MACE-MPA-0 (machine-learned potential) run on RhCo2NiAl4 (No. 166) finished: elastic constant C44 = 76.38 GPa, Poisson's ratio (Hill average) = 0.293
AM05 run on YNi2Ga(10-10) (No. 166), 11.8 Å thick layer finished: density of states within about 0.2 eV of the Fermi level = 0.641 states/eV per atom
GW (G₀W₀@r2SCAN) run on AgIn2PSe2(1 0 0) (No. 119), 4.2 Å thick layer finished: calculated band gap = 2.02 eV
DFT-HSE06 run on Pt3Ag (No. 187), Ag-site Au, substituted fraction x = 1/9 finished: substitution energy = 0.12 eV
MACE-MPA-0+D3(BJ) (machine-learned potential) run on KHfO3 (C2/m) finished: shear modulus (Hill average) = 45.51 GPa, Young's modulus (Hill average) = 118.6 GPa, Poisson's ratio (Hill average) = 0.303, longitudinal speed of sound in a polycrystal = 5.110 km/s, transverse speed of sound in a polycrystal = 2.718 km/s, elastic Debye temperature = 372.4 K
DFT-HSE06 run on Cs4HClBr2 (No. 10), Cl-site S, substituted fraction x = 1/4 finished: calculated widest gap near the Fermi level = 3.267 eV, calculated gap between filled and empty levels = 0.886 eV, net spin moment of the cell = 1 μB, largest spin moment on one atom = 0.897 μB
MACE-MPA-0 (machine-learned potential) run on Pt3CuAl2(1 1 0) (No. 123), 8.0 Å thick layer finished: surface energy = 1.32 J/m2
PET-OMAD-S (machine-learned potential) run on Cd5HgS3TeSe2 (No. 8) finished: shear modulus (Hill average) = 14.98 GPa, Young's modulus (Hill average) = 41.04 GPa, highest zone-centre vibration of the computed cell = 276.1 cm⁻¹, energy of mixing from Cd5HgS3Te3 and Cd5HgS3Se3 in the Cm structure = 8.427 meV/atom, Poisson's ratio (Hill average) = 0.370, longitudinal speed of sound in a polycrystal = 3.544 km/s
DFT (LDA) run on Hf4AuGeC2 (No. 38) finished: density of states within about 0.4 eV of the Fermi level = 0.445 states/eV per atom
BLYP run on CaY3In8 (R3m) finished: density of states within about 0.4 eV of the Fermi level = 0.578 states/eV per atom
vdW-DF2 run on Ba2Au (No. 139), neutral Au vacancy, 27-atom supercell finished: density of states within about 0.4 eV of the Fermi level = 1.030 states/eV per atom
BLYP+SOC run on Fe2Pt2Ni3 (I4/mmm) finished: density of states within about 0.2 eV of the Fermi level = 1.254 states/eV per atom, largest spin moment on one atom = 2.642 μB, largest orbital moment on one atom, in size = 0.078 μB
DFT-r2SCAN run on Na2AgPO4(1 0 0) (No. 121), 7.2 Å thick layer finished: ionization energy = 4.26 eV
MGGAC run on In2Al (C2/c), (001) surface, 11.1 Å film finished: work function = 4.11 eV
r2SCAN+D3(BJ) run on WSSe (No. 51), 2D form, 2-layer slab finished: calculated smallest direct gap = 1.671 eV; vs lab value: WSSe (alloy, P63/mmc): optical gap 1.77 eV (1 layer, micro-photoluminescence peak)
DFT-r2SCAN run on PtNiAl2 (No. 119), neutral Ni vacancy, 36-atom supercell finished: mean outward shift of the defect site's first shell of neighbours = -0.017 Å, largest shift of a host atom = 0.088 Å
DFT-PBEsol run on ZrPt4Pd(0 1 0) (No. 63), 5.9 Å thick layer finished: work function = 4.80 eV
PBEsol+DMFT run on ErFe2B2 (No. 139) (remark: 4f levels left out) finished: calculated band gap = 0.00 eV
HSE12s run on Au3Ag7(0 0 1) (No. 12), 14.3 Å thick layer (remark: doubtful) finished: density of states within about 0.2 eV of the Fermi level = 0.265 states/eV per atom
HSEsol run on Ta5W4Ru, (110)-cut slab, thickness ≈ 9 Å finished: work function = 4.92 eV
DFT (LDA) run on ordered Sn0.4Ge0.6Te (No. 160), Ge-site Bi (site 3 of 3), with 8.33% bismuth finished: calculated widest gap near the Fermi level = 0.235 eV, calculated gap between filled and empty levels = 0.000 eV
DFT-HSE06 run on K4IrO4 (No. 12), O-site F, substituted fraction x = 1/16 finished: lattice constant a = 9.215 Å, lattice constant b = 6.335 Å, lattice constant c = 6.199 Å, mean distance from the doped site to its nearest neighbour = 2.244 Å, change in volume per atom = -0.333 %
DFT-PBEsol run on Cs2RbMnO4(1 0 0) (No. 44), 6.3 Å thick layer finished: electron affinity = 1.83 eV
r2SCAN+D3(BJ) run on ZrSn3Se8 (No. 10) finished: energy of formation = -0.67 eV/atom